formula & symmetry & system & functional & remark & result & observed \\
\hline
ZrGeO4 & Cmmm & -0.8% biaxial strain in the (010) plane & r²SCAN & - & calculated smallest direct gap 2.039 eV & - \\
ordered NaTa$_{0.5}$Nb$_{0.5}$O$_{3}$ & Imm2 & - & MACE-MPA-0 (machine-learned potential) & - & volume 13 Å³ per atom & - \\
Ba$_{3}$Lu$_{4}$O$_{9}$ & R32 & -2% biaxial strain in the (0001) plane & PBEsol & - & mean electronic relative permittivity 4.469; long-wavelength refractive index (mean over directions) 2.114; birefringence (extraordinary less ordinary index) 0.069 & - \\
Sc2AuAg3 & P4mm & - & PBEsol & without LO-TO splitting & highest zone-center phonon frequency 229 cm⁻¹ & - \\
Ba2Ta2O7 & Imma & - & PBEsol & without LO-TO splitting & highest zone-center phonon frequency 839 cm⁻¹ & - \\
YIn2AlN4 & Pm & - & AM05 & doubtful: it includes the strain energy of another functional's geometry & formation energy -0.8 eV per atom & - \\
ordered W$_{0.5}$Mo$_{0.5}$Ru & Cmmm & - & PET-OMAD-S (machine-learned potential) & - & bulk modulus 302 GPa & - \\
B1 hafnium mononitride & - & +1.6% uniaxial strain along [111], other dimensions held & r2SCAN+SOC & - & density of states within about 0.2 eV of the Fermi level 0.295 states/eV per atom; mean Fermi velocity 10.87 10⁵ m/s; Drude plasma energy (mean over directions) 9.057 eV; Drude plasma energy (in the basal plane) 9.061 eV; Drude plasma energy (along c) 9.050 eV; resistivity times mean free path, ρλ (mean over directions) 6.862 10⁻¹⁶ Ω m² & HfN (Fm-3m): plasma energy = 8.09 eV (film, 295 K, Drude-Lorentz fit to published optical spectra), plasma energy = 7.3 eV (film, 295 K, Drude-Lorentz fit to published optical spectra) \\
KSmSe2 & R-3m & at 1.5 GPa & CHGNet 0.3.0 (machine-learned potential) & - & volume 30 Å³ per atom & - \\
Cr2Zn & I4/mmm & - & optB86b-vdW & not the ground state; doubtful & density of states within about 0.2 eV of the Fermi level 0.816 states/eV per atom; mean Fermi velocity 2.054 10⁵ m/s & - \\
ordered Ba$_{0.5}$Ca$_{0.5}$Se$_{3}$ & Amm2 & - & TM & doubtful: the cell and its end members may not have kept one structure & energy of mixing from BaSe3 and CaSe3 in the Cmcm structure 29.74 meV/atom & - \\
Ga2B2P3Sb & R3m & - & r²SCAN & - & volume 18 Å³ per atom & - \\
BAl$_{2}$N$_{3}$ & Cc & -1% biaxial strain in the (100) plane & r2SCAN+D4 & - & calculated band gap 3.5 eV & - \\
In5Al3N8 & Cm & - & HISS & - & volume 13 Å³ per atom & - \\
TiIrGeSi & P4mm & on the lattice of RuIrGeSi & r²SCAN & - & density of states within about 0.2 eV of the Fermi level 0.448 states/eV per atom; mean Fermi velocity 4.303 10⁵ m/s; Drude plasma energy (mean over directions) 4.866 eV; Drude plasma energy (in the basal plane) 5.073 eV; Drude plasma energy (along c) 4.423 eV; resistivity times mean free path, ρλ (mean over directions) 12.56 10⁻¹⁶ Ω m² & - \\
Mg$_{6}$CdO$_{7}$ & R-3m & - & PBEsol & - & volume 10 Å³ per atom & - \\
Pt$_{2}$AgAu$_{5}$ & I4/mmm & -3% uniaxial strain along [110] & r²SCAN & - & density of states within about 0.2 eV of the Fermi level 0.370 states/eV per atom; energy relative to the unstrained cell 1.989 meV/atom; uniaxial stress, positive in tension -1.246 GPa & - \\
CsIn$_{5}$Bi$_{2}$ & P3m1 & on the lattice of CsNa5Bi2 & BLYP & - & calculated band gap 0.0 eV & - \\
ScAlSi & Cmcm & - & PBEsol & - & density of states within about 0.2 eV of the Fermi level 0.319 states/eV per atom; shear modulus (Hill average) 72.59 GPa; Young's modulus (Hill average) 176.4 GPa; Drude plasma energy (mean over directions) 4.069 eV; resistivity times mean free path, ρλ (mean over directions) 17.85 10⁻¹⁶ Ω m²; Poisson's ratio (Hill average) 0.215 & - \\
Al2Se5 & I4/m & +1% biaxial strain in the (001) plane, other dimensions held & r²SCAN & - & mean distance to the nearest neighbour 2.455 Å; shortest distance from Al to its first shell of neighbours 2.418 Å; longest distance from Al to its first shell of neighbours 2.418 Å & - \\
L12 CoPt$_{3}$ & - & +3.6% shear strain between [110] and [001] & HSE12s & - & calculated band gap 0.0 eV & - \\
Pb$_{2}$MgSSe$_{2}$ & Imm2 & +1.5% uniaxial strain along [100] & r²SCAN & - & calculated band gap 1.0 eV & - \\
ordered Mg$_{0.4}$Cd$_{0.4}$Hg$_{0.2}$Te & Imm2 & - & MACE-MPA-0 (machine-learned potential) & - & lowest optical phonon at the zone centre (negative if imaginary) 24.90 cm⁻¹ & - \\
Zr2VB4 & Immm & on the lattice of Ta2VB4 & optB88-vdW & - & calculated band gap 0.0 eV & - \\